According to rVV10, PtS4Zr (space group P2/m) has an atomic volume of 21.1 Å3/atom. According to DFT (PBEsol), Au2Co2CuSb (space group P-6m2) has a magnetic moment of 0.31 μB/atom. At the HISS+SOC level, C13H9BrN2O2Te (space group P21/c) (remark: doubtful) shows a m_h* (harmonic average over directions) of 5.675 m_e. At the hybrid DFT (HSE06) level, Ag2Co4MoTi (space group P-4m2) shows an E_f of 0.73 eV atom⁻¹. At the DFT (r2SCAN) level, CoTa6W5 (space group Immm) shows a mass per unit volume of 17.41 g/cm3, a mean nearest-neighbor separation of 2.758 angstrom, an a of 4.531 angstrom, a lattice parameter b of 6.399 angstrom, a lattice parameter c of 13.58 angstrom and an avg. NN distance at the Co site (8 neighbors) of 2.762 angstrom. At the DFT (PBEsol) level, Cd7BeS6Se2 (space group P3m1) (+1% biaxial strain in the (11-20) plane) shows an atomic volume of 24.3 Å3/atom. At the PET-OMat-S (machine-learned potential) level, Al7As3Bi2P2 (space group R3m) shows a shear modulus (VRH average) of 30.73 GPa, an aggregate Young's modulus Y (VRH) of 78.39 GPa, a C11 of 99.20 GPa, a C12 of 34.10 GPa, a C13 of 35.63 GPa and a C33 of 115.8 GPa. According to DFT (PBEsol), Hf5Se3Zr (space group R3) has an electronic DOS in a window of about ±0.2 eV centered on the Fermi energy of 0.318 states/eV per atom, a shear modulus (VRH average) of 50.60 GPa, an aggregate Young's modulus Y (VRH) of 133.6 GPa, a C11 of 170.3 GPa, a C12 of 89.50 GPa and a C13 of 94.20 GPa. At the DFT-LDA level, PdSBr (space group C2/m) shows a calculated minimum direct band gap of 0.817 eV. At the BEEF-vdW level, C13H11Br2N2Sb (space group Cm) shows an atomic volume of 13.7 Å3/atom. Measurements on it find a volume of 12.23 Å³/atom (120 K, diffraction). According to DFT (r2SCAN), tetragonal BaMoO4 (+3% biaxial strain parallel to (001)) has a calculated VBM–CBM gap of 4.40 eV. Experimentally, unstrained BaMoO4 (scheelite, I41/a) has an optical gap of 4.5 eV (powder, ball-milled 5 h at 500 rpm, crystallite size 24 nm, UV-Vis absorption). According to hybrid DFT (HSE06), AlGa4InP6 (space group Pmm2) has an a of 3.909 angstrom, a lattice parameter b of 3.911 angstrom, a lattice parameter c of 16.65 angstrom, a mass per unit volume of 3.958 g/cm3 and a mean nearest-neighbor separation of 2.385 angstrom. According to hybrid DFT (HSE06), SnC8Si3 (space group P3m1) has a calculated VBM–CBM gap of 0.00 eV. According to DFT-LDA, AgNi2Pb (space group P4/mmm) has an electronic DOS in a window of about ±0.4 eV centered on the Fermi energy of 0.603 states/eV per atom and a highest zone-center phonon frequency of the computed cell of 218.9 cm⁻¹. According to DFT-LDA, STe4Zn5 (space group I-4) has an atomic volume of 24.8 Å3/atom. According to LAK, RuScZn5 (space group P4/mmm) (lattice parameters set to ScRuAl5 values) has an electronic DOS in a window of about ±0.2 eV centered on the Fermi energy of 0.620 states/eV per atom. According to SevenNet-0 (machine-learned potential), Lu3O8 (space group P-62m) has an E_f of -1.77 eV atom⁻¹. According to TASK, CaFeGa2Mg (space group P4/mmm) (remark: not the ground state; doubtful) has an electronic DOS in a window of about ±0.2 eV centered on the Fermi energy of 0.216 states/eV per atom. At the DFT (PBEsol) level, Au2Pb5 (space group R-3m) (pressure: 1 GPa) shows an electronic DOS in a window of about ±0.2 eV centered on the Fermi energy of 0.513 states/eV per atom. At the hybrid DFT (HSE06) level, GaNi9Sc2 (space group P4/mmm) (-2.4% biaxial strain parallel to (001)) (remark: doubtful: the cells may be in different spin or electronic states, so their differences needn't come from the stated change) shows an electronic DOS in a window of about ±0.4 eV centered on the Fermi energy of 0.290 states/eV per atom, a spin polarisation in the vicinity of the Fermi level of -43.70 %, a maximum local spin moment of 0.598 Bohr magnetons, an E_strained − E_unstrained of 7.930 meV atom⁻¹ and a ⟨σ_∥⟩ (tension positive) of -4.079 GPa. According to EAM (force field), NiPt8 (space group I4/mmm) has a shear modulus (VRH average) of 71.34 GPa, an aggregate Young's modulus Y (VRH) of 197.3 GPa, a C11 of 383.9 GPa, a C12 of 208.2 GPa, a C13 of 247.5 GPa and a C33 of 351.2 GPa. According to DFT (r2SCAN), TlPbI2Br (space group Pmmm) (at 1 GPa) has a d_max from Br to its first coordination shell of 2.838 angstrom and a volumetric strain of -5.118 %. According to DFT (r2SCAN), YZnAl (space group P63/mmc) (-2.4% biaxial strain in the (0001) plane) has an a of 4.319 angstrom, a lattice parameter c of 7.493 angstrom, a mass per unit volume of 4.972 g/cm3, a mean nearest-neighbor separation of 2.702 angstrom, a d_min(Al–first shell) of 2.494 angstrom and a d_max from Al to its first coordination shell of 2.494 angstrom. According to LAK, CaHF (space group Pmmn) has a m_h* (harmonic average over directions) of 0.861 m_e and a median optical excitation energy of 9.796 eV.